- akimotoite (MgSiO3) in R-3, +6.75% shear strain between [11-20] and [0001]: DD-RSH-CAM theoretical bandgap energy 10.30 eV [lab value: unstrained MgSiO3 (enstatite, Pbca): band gap = 8.8 eV (300 K, normal-incidence specular reflectance)]
- ordered Mg0.25Zn0.5Cd0.25S0.5Se0.5 in Pm, monoclinic: SCAN+rVV10 theoretical bandgap energy 1.97 eV
- ordered CdSe0.4Te0.6 in I-4m2, tetragonal: PET-OMAD-S (machine-learned potential) V/N 31.7 Å3/atom
- nickel diselenide (NiSe2) in P-3m1, trigonal: vdW-DF-cx (remark: without LO-TO splitting) top zone-centre optical mode 274 cm-1
- PtAs2 in C2/c: LAK V/N 21.3 Å3/atom [lab value: PtAs2 (Pa-3): volume = 17.71 Å³/atom (diffraction)]
- MoSi5C6 in P3m1: LDA (VWN) density of electronic states g(E) within roughly 0.4 eV on either side of the Fermi level 0.185 states/eV per atom
- Mg2BN2I in C2/c, monoclinic: PBEsol V/N 16.2 Å3/atom
- SnAg2Mg in P4/mmm, tetragonal: BEEF-vdW formation energy from the elements -0.09 eV per atom
- Ge2Si7C in R3m, rhombohedral: PET-OMat-S (machine-learned potential) elastic tensor component C44 52.89 GPa, ν_VRH 0.239, estimated Vickers hardness (empirical correlation) 8.253 GPa, longitudinal sound velocity vl (polycrystalline) 7.160 km/s, vt (polycrystal) 4.193 km/s, θD from elastic constants 519.6 K
- Ga3AuPd2Mg3 in P-62m, hexagonal: PBEsol (remark: without LO-TO splitting) top zone-centre optical mode 273 cm-1
- scandium(III) selenide (Sc2Se3) in Immm, orthorhombic, -0.5% uniaxial deformation along [010]: LDA V/N 22.9 Å3/atom
- Ca2IrPt3 in R-3m: r2SCAN V/N 18.4 Å3/atom
- Nb5Ta in C2/m, monoclinic: r2SCAN crystallographic density Dx 9.911 g cm⁻³, nearest-neighbor distance averaged over all atoms 2.841 Å, a 9.905 Å, b lattice parameter 4.666 Å, lattice parameter c 5.727 Å, interaxial angle β in the conventional cell 125.2 degrees
- ordered Hf0.5Ti0.5V2 in F-43m, cubic: r2SCAN (remark: without LO-TO splitting) top zone-centre optical mode 274 cm-1
- CuPN2 in I-42d, tetragonal: PBEsol theoretical bandgap energy 1.77 eV
- IrPt2Ge in Fmmm, orthorhombic: PBEsol compression modulus 259 GPa
- Ti2GeO in R3m: HSE12 lowest zone-center optical phonon frequency (negative if imaginary) 98.88 cm-1
- Pb3S2Se in Immm, orthorhombic: r2SCAN a 4.270 Å, b lattice parameter 6.050 Å, lattice parameter c 12.82 Å, crystallographic density Dx 7.670 g cm⁻³, nearest-neighbor distance averaged over all atoms 2.991 Å
- rutile-type ruthenium(IV) oxide, +0.5% uniaxial deformation along [100]: PBEsol ρ(300 K) 39.5 μΩ cm [lab value: unstrained RuO2 (rutile, P42/mnm): resistivity = 35.2 μΩ cm (300 K)]
- CdSr2Sb2 in Cmc21, orthorhombic, -1% uniaxial deformation along [001]: r2SCAN (remark: without LO-TO splitting) top zone-centre optical mode 155 cm-1
- europium dicarbide (EuC2) in I4/mmm, tetragonal: r2SCAN (remark: without LO-TO splitting) top zone-centre optical mode 1802 cm-1 [lab value: EuC2 (C2/c): highest zone-centre phonon = 1837 cm⁻¹ (powder, Raman)]
- AlPN2 in P-4m2: PBEsol lowest zone-center optical phonon frequency (negative if imaginary) -225.3 cm-1
- SrCsH2F in P4/mmm, tetragonal: PBEsol lowest zone-center optical phonon frequency (negative if imaginary) 34.22 cm-1, average high-frequency dielectric constant 3.038, direction-averaged n(0) 1.743, ne − no -0.016
- Pd3Sc2Mg in P4/mmm, tetragonal, pressure: 5 GPa: r2SCAN lowest zone-center optical phonon frequency (negative if imaginary) 88.59 cm-1